LaSc2Fe (P4/mmm) / r²SCAN / magnetic moment: 0.15 Bohr magnetons per atom
YCo4Si (P-6m2) / r²SCAN / magnetic moment: 0.93 Bohr magnetons per atom; vs measured: YCo4Si (hexagonal CaCu5-type, P6/mmm): saturation moment per atom = 0.4483 μB (powder, 5 K, SQUID magnetisation)
CePd2Sn3 (Pbcm) / r²SCAN / magnetic moment: 0.00 Bohr magnetons per atom
K4NaPu3O8 (R-3m) / r²SCAN / magnetic moment: 0.81 Bohr magnetons per atom